Computed values

Measurements on unstrained AlP (zincblende, F-43m) find a smallest direct gap of 3.62 eV (300 K, excitonic gap, photoluminescence). GW (G₀W₀@PBE) predicts that cubic AlP (uniaxially strained by +3.6% along [110], zero transverse strain) has a theoretical lowest direct bandgap of 3.470 eV. PBEsol predicts that tetragonal MoGeSi (No. 107) (+0.75% [001] uniaxial strain) has a density of states within about 0.2 eV of the Fermi energy of 0.141 states/eV per atom, a strain energy per atom of 0.932 meV atom⁻¹ and a uniaxial normal stress (compression negative) of 2.848 GPa. PBE gives monoclinic CdGeN2 (No. 14) a volume of 14.4 Å³ per atom. SevenNet-l3i5+D3(BJ) (machine-learned potential) gives orthorhombic Ba3B2As4 (No. 19) (ε_biax = -2% in the (010) plane) a volume of 29.9 Å³ per atom. GLLB-SC predicts that trigonal Cd2SSe (No. 156) has a conduction-band effective mass of 0.13 mₑ. SevenNet-l3i5+D3(BJ) (machine-learned potential) predicts that monoclinic Mo4S4SeTe3 (No. 8) has a lowest optical-branch frequency at the BZ center (negative for an imaginary mode) of 13.05 cm⁻¹. rVV10 gives tetragonal PbSnCl4 (lead tin chloride) (No. 129) a theoretical E_gap of 1.79 eV. HSE06@PBE predicts that ZnCdIn4Se8 (C2) (+0.5% uniaxial strain along [001]) has a theoretical E_gap of 1.76 eV. Experiment gives MnNiO3 (R-3) an ordered moment of 2.2 μB (for Mn, neutron diffraction). PBEsol gives ilmenite-type MnNiO3 a highest spin moment of any atom of 2.527 μB. r2SCAN predicts that VWC2 (Pmm2) (-4.5% biaxial strain in the (001) plane, other dimensions held) has a density of states within about 0.2 eV of the Fermi energy of 0.594 states/eV per atom, an avg. Fermi velocity v_F of 3.415 10⁵ m/s, a strain energy per atom of 123.0 meV atom⁻¹ and a half-trace of the in-plane stress tensor (compression negative) of -48.97 GPa. SCAN predicts that orthorhombic In3PSb2 (No. 63) (remark: doubtful: it includes the strain energy of another functional's geometry) has a ΔE vs. I4/mmm order of -19.00 meV atom⁻¹. LDA predicts that rhombohedral Hf2Zr2CN3 (No. 160) (+3% [0001] uniaxial strain) has a density of states within about 0.2 eV of the Fermi energy of 0.275 states/eV per atom. HSE06@PBE predicts that rhombohedral MoSTe (No. 160) (ε_biax = +3.6% in the (0001) plane) has a theoretical E_gap of 0.58 eV. WC predicts that orthorhombic Hf3ZrS8 (hafnium zirconium sulfide) (No. 65) has a theoretical E_gap of 0.00 eV. PBEsol gives trigonal InGaSb2 (indium gallium antimonide) (No. 156) a bulk modulus B_0 of 46 GPa. When NbN (Fm-3m) is measured, the shear modulus is 165 GPa (Voigt average of elastic constants measured by neutron scattering), the Young's modulus is 400 GPa (sound velocity), the C11 is 608 GPa (295 K, neutron scattering) and the C12 is 134 GPa (295 K, neutron scattering). PBEsol gives NbN (Fm-3m) a density of states within about 0.2 eV of the Fermi energy of 0.445 states/eV per atom, an avg. Fermi velocity v_F of 8.824 10⁵ m/s, a G_VRH of 140.5 GPa, a Young's modulus (Voigt–Reuss–Hill average) of 370.1 GPa, a stiffness matrix element C11 of 731.4 GPa and a stiffness matrix element C12 of 140.8 GPa. PBEsol predicts that cubic Ni2Si (nickel silicide) (No. 225) has a lowest optical-branch frequency at the BZ center (negative for an imaginary mode) of 248.5 cm⁻¹. optB88-vdW predicts that orthorhombic Ba3Ti2SnO9 (barium titanium tin oxide) (No. 65) (+2.4% [100] uniaxial strain) has a theoretical E_gap of 2.20 eV. PBEsol gives a 2D sheet of LuNbN2Br2 (using the ScNbN2Br2 cell parameters) a theoretical lowest direct bandgap of 0.862 eV. PBEsol predicts that orthorhombic LiAuO (lithium gold oxide) (No. 70) has a direction-averaged hole mass m_h (harmonic mean) of 0.329 mₑ. PET-OMAD-S (machine-learned potential) predicts that a 2D sheet of Bi2Te3 (bismuth telluride) (biaxial in-plane strain ε = +1.5%) (remark: without LO-TO splitting) has a highest optical phonon frequency at Γ of 146 cm⁻¹. MACE-MPA-0 (machine-learned potential) gives hexagonal Ni6BSn2 (No. 189) (remark: without LO-TO splitting) a highest optical phonon frequency at Γ of 494 cm⁻¹. PBEsol predicts that rhombohedral Zr4WC5 (zirconium tungsten carbide) (No. 166) has a volume of 12.1 Å³ per atom. In experiments on Mo2C (Pbcn), a = 4.737, b = 6.032, c = 5.202 Å (powder XRD, on the paper's own axes) and the density is 9.18 g/cm³ (β, orthorhombic). LDA gives Mo2C (Pbcn) a lattice constant a of 4.690 Å, a length of lattice vector b of 5.966 Å, a unit-cell edge length c of 5.149 Å, a crystal density of 9.401 g cm⁻³, an average nearest-neighbor distance of 2.075 Å and a shortest center-to-vertex distance in the C coordination polyhedron of 2.075 Å.